Computed values

HSE06@PBE predicts that ordered Mg$_{0.5}$Zn$_{0.5}$O in P3m1, trigonal (-0.8% [0001] uniaxial strain) has a calculated band gap of 3.3 eV. Experiment gives Mg0.5Zn0.5O (alloy, P63mc) a band gap of 4.5 eV (film).